Calculated properties

ZnAl2S4 in Fd-3m, +1.6% uniaxial strain along [110] by PBE -> cell volume per atom 18.5 Å³ per atom; vs observed: unstrained ZnAl2S4 (Fd-3m): volume = 17.88 Å³/atom (diffraction)
Ga5InN6 in P3m1, #156, ε_biax = +1.5% in the (0001) plane by PET-OMat-S (machine-learned potential) -> cell volume per atom 12.7 Å³ per atom
cubic perovskite yttrium orthoaluminate by PBE -> cell volume per atom 10.3 Å³ per atom; vs observed: YAlO3 (P63/mmc): volume = 12.34 Å³/atom (diffraction)
AlGaPN in Pmm2, #25 by LDA -> cell volume per atom 14.9 Å³ per atom
Ga3RhLa in I4mm, #107 by rev-vdW-DF2 -> cell volume per atom 20.1 Å³ per atom
CaBe2Ge2-type Pt2SrAs2, ε_biax = -0.8% in the (100) plane by PET-OMat-S (machine-learned potential) -> cell volume per atom 20.4 Å³ per atom
rock-salt scandium nitride in Fm-3m, #225, ε_biax = -1.5% in the (001) plane by PET-MAD-S 1.6 (machine-learned potential) -> cell volume per atom 11.0 Å³ per atom; vs observed: unstrained ScN (Fm-3m): volume = 10.94 Å³/atom (diffraction)
Cd4S3Se in P3m1 by Stillinger-Weber (force field) -> cell volume per atom 25.5 Å³ per atom
TlCo2Tm2 in Pmc2_1, #26 by PBE -> cell volume per atom 19.6 Å³ per atom
wurtzite cadmium oxide in P6_3mc, #186 by rev-vdW-DF2 -> cell volume per atom 16.7 Å³ per atom; vs observed: CdO (Fm-3m): volume = 12.95 Å³/atom (diffraction)
GeSi5C6 in P31m, #157, ε_biax = -0.5% in the (10-10) plane by GFN1-xTB (tight binding) -> cell volume per atom 11.4 Å³ per atom
GaAuAsCl in I2_12_12_1, #24 by PBE+D3(BJ) -> cell volume per atom 26.1 Å³ per atom
Ta2S5 in I4/mmm by PET-MAD-S 1.6 (machine-learned potential) -> cell volume per atom 33.8 Å³ per atom
cubic perovskite CrCaO3, external pressure of 2.5 GPa by SevenNet-l3i5 (machine-learned potential) -> cell volume per atom 11.0 Å³ per atom
Ta3Ti3C4Si2 in P3m1, #156, ε_biax = -0.8% in the (0001) plane by PET-OMat-S (machine-learned potential) -> cell volume per atom 12.4 Å³ per atom
cubic cesium tin bromide in Pm-3m, #221, ε_biax = +0.5% in the (110) plane by LDA -> cell volume per atom 37.5 Å³ per atom